DFT results

When the point defect Ti(Sc) (site 2 of 2) in ordered Sc0.75In0.25N (space group I4/mmm, #139) (substitution level 1/12) is calculated with vdW-DF-cx, the theoretical largest gap near E_F is 0.468 eV and the theoretical energy separation between the highest filled and lowest empty states is 0.000 eV.
When the point defect Ta(Ru) in marcasite-type RuTe2 (substitution level 1/8) is calculated with PBE (remark: doubtful), the net μ_spin per cell is 0.211 μB and the maximum local spin moment is 0.055 μB.
We ran PBEsol on a (100)-oriented surface of Al3As2Sb (space group I-4m2, #119) (slab thickness = 8.3 Å) and found that its ionization potential is 4.88 eV.
We ran PBE on a (001)-oriented surface of tantalum niobium germanide Ta2NbGe6 (space group C222, #21) (slab thickness = 20.4 Å) and found that its specific surface energy is 1.72 J/m^2.
We ran r²SCAN on the neutral point defect V(Cu) (site 2 of 2) in kesterite Cu2S4SnZn (32 atoms/cell) and found that its mean radial displacement of the defect's first coordination shell (positive outward) is -0.051 Å and its maximum host-atom displacement is 0.076 Å.
We ran LAK on a 2D slab of ordered InSe0.5S0.5 (space group C2/m, #12) (thickness 1 layer) and found that its theoretical bandgap is 2.26 eV.
When a sheet of BN (space group Fmm2) (2 layers) is calculated with LDA, the m_e* is 0.44 mₑ.
When a (010)-oriented surface of aluminum tantalum oxide AlTaO4 (space group Pbcn, #60) (slab thickness = 5.6 Å) is calculated with PET-MAD-S 1.6 (machine-learned potential), the specific surface energy is 0.99 J/m^2.
We ran rVV10 on the neutral point defect V(H) (site 2 of 2) in H6LaO6Y (space group P-6, #174) (28 atoms/cell) and found that its theoretical largest gap near E_F is 3.091 eV and its theoretical energy separation between the highest filled and lowest empty states is 0.285 eV.
We ran rev-vdW-DF2 on ordered W0.5Mo0.5Se1.5Te0.5 (space group C2/m, #12) and found that its hole effective mass (harmonic mean over directions) is 1.232 mₑ.
We ran MACE-MPA-0 (machine-learned potential) on ordered NiGe0.5Si0.5 (space group Pmm2, #25) and found that its mean atomic volume is 12.4 Å³/atom.
We ran MACE-MPA-0+D3(BJ) (machine-learned potential) on the neutral point defect Cl(i) in lithium zinc chloride Li6ZnCl8 (space group Fm-3m, #225) (pure-element reservoirs, 30-atom supercell) and found that its E_f is 1.71 eV.
We ran PBE on the point defect Sb(S) (next to 4 Zn) in ordered Mg0.5Zn0.5S0.5Se0.5 (space group P3m1, #156) (substitution level 1/12) and found that its energy of substitution is 2.66 eV.
When the point defect N(O) (next to 1 Al) in ordered InGa0.5Al0.5O3 (space group P-6m2, #187) (substitution level 1/24) is calculated with LDA, the net μ_spin per cell is 1 μB and the maximum local spin moment is 0.417 μB.
When ordered WS0.5SeTe0.5 (space group Cm, #8) is calculated with rev-vdW-DF2, the E_form is -0.50 eV per atom.
We ran PBE on L12 LaPd3 and found that its mean atomic volume is 18.9 Å³/atom. In experiments on it, the volume is 18.98 Å³/atom (diffraction).
We ran PBE on the neutral point defect v(Si) (site 2 of 3) in C4Si3V (space group P3m1, #156) (pure-element reservoirs, 32-atom supercell) and found that its E_f is 5.77 eV.
We ran LDA on a 2D slab of alpha-O5V2 (thickness 1 layer) and found that its hole effective mass (harmonic mean over directions) is 3.725 mₑ.
We ran PBEsol on a (001)-oriented film of cobalt silicide CoSi (around 9 angstroms thick, outermost cobalt swapped out for iron) and found that its net magnetic moment μ is 0.10 μB per atom.
When ordered Hf0.5Ti0.5VO4 (space group Pm, #6) is calculated with PBE, the N(E) within ~0.4 eV of E_F is 0.185 states/eV per atom, the electron spin polarization in an energy window around E_F is 86.66 % and the maximum local spin moment is 1.152 μB.
We ran LDA on the (001) surface of YN (space group Fm-3m) (9.6 Å film) and found that its avg. NN distance r_NN is 2.305 Å, its geometric slab thickness excluding atomic radii is 7.103 Å and its closest atom–atom distance is 2.294 Å.
When the neutral point defect V(Nb) in a sheet of niobium sulfide NbS2 (36 atoms/cell) is calculated with PBE, the workfunction is 6.10 eV.
When a (11-20)-oriented surface of alpha-CW (slab thickness = 4.4 Å) is calculated with PBE, the N(E) within ~0.2 eV of E_F is 0.769 states/eV per atom.
We ran PET-MAD-S 1.6 (machine-learned potential) on a (010)-oriented surface of Al2CNTi2 (space group Imm2, #44) (slab thickness = 6.2 Å) and found that its specific surface energy is 1.51 J/m^2.
We ran PBEsol on NaLi5Cl4Br2 (space group C2/m) and found that its hole effective mass (harmonic mean over directions) is 1.108 mₑ, its G_VRH is 19.21 GPa, its Young's modulus (Voigt–Reuss–Hill average) is 47.63 GPa, its largest normal-mode wavenumber at the simulation cell's Brillouin-zone center is 379.7 cm^-1, its Li3Cl2Br–Na3Cl2Br mixing energy (Immm endmembers as reference) is 10.23 meV atom⁻¹ and its ν_VRH is 0.240.
We ran LDA on a 2D slab of ordered WSe0.25Te1.75 (space group Pm, #6) (thickness 1 layer) (remark: doubtful: it includes the strain energy of another functional's geometry) and found that its E_form is -0.03 eV per atom.
We ran PBEsol on the (001) surface of rock-salt RbF (space group Fm-3m) (11.2 Å film) and found that its avg. NN distance r_NN is 2.766 Å, its geometric slab thickness excluding atomic radii is 8.422 Å and its closest atom–atom distance is 2.758 Å.
We ran MACE-MPA-0 (machine-learned potential) on CoPd2Ni (space group Pmm2) and found that its G_VRH is 68.44 GPa, its Young's modulus (Voigt–Reuss–Hill average) is 182.4 GPa, its ν_VRH is 0.333, its longitudinal wave velocity of the polycrystalline aggregate is 5.164 km/s, its v_t (polycrystal) is 2.586 km/s and its Debye temperature from elastic constants is 363.5 K.
When InGa2As2Sb (space group Imm2) (under -1% of biaxial strain in the (001) plane (on the ordered crystal's own axes)) is calculated with PBEsol, the length of lattice vector a is 4.149 Å, the lattice constant b is 12.54 Å and the lattice parameter c is 6.000 Å.
We ran PET-OMat-S (machine-learned potential) on a (11-20)-oriented surface of ordered Ta0.5Nb0.5N (space group P-6m2, #187) (slab thickness = 8.9 Å) and found that its specific surface energy is 2.67 J/m^2.
We ran r²SCAN on a (001)-oriented surface of yttrium phosphide YP (space group Fm-3m, #225) (slab thickness = 14.0 Å) and found that its N(E) within ~0.2 eV of E_F is 0.047 states/eV per atom.
We ran r2SCAN0 on C3Si2Sn (space group P3m1, #156) and found that its theoretical largest gap near E_F is 2.385 eV and its theoretical energy separation between the highest filled and lowest empty states is 2.385 eV.